trigonal BaSr₂Hf₃O₉ (P3̄m1)
functional: SevenNet-l3i5 (machine-learned potential)
remark: without LO-TO splitting
highest optical phonon frequency at Γ: 807 cm⁻¹

orthorhombic AlAg (Cmmm)
functional: CHGNet 0.3.0 (machine-learned potential)
average volume per atom: 17.1 Å^3/atom
experiment: AlAg (R-3m): volume = 17.18 Å³/atom (diffraction)

monoclinic ordered Ta₀.₂₅Nb₀.₇₅N (C2)
functional: PBEsol
smallest first-neighbour distance of tantalum: 2.200 Å
distance from tantalum to the furthest atom in its first coordination sphere: 2.234 Å

NiSi2 (Fm-3m), +2% biaxial strain in the (111) plane, other dimensions held
functional: PBE
mean NN distance: 2.373 Å
smallest first-neighbour distance of nickel: 2.373 Å
distance from nickel to the furthest atom in its first coordination sphere: 2.394 Å

trigonal Cd₄Mg₂S₃Se₃ (P3m1)
functional: PBEsol
ΔHf: -0.83 eV per atom

trigonal YScF₆ (P3̄m1)
functional: SevenNet-l3i5+D3(BJ) (machine-learned potential)
ΔHf: -4.02 eV per atom

orthorhombic NiCuAl (Fmmm)
functional: PBE
calculated band gap Eg: 0.00 eV

rhombohedral Y₂Ni₃PCl (R3m), -2% uniaxial strain along [0001]
functional: PBE
calculated band gap Eg: 0.00 eV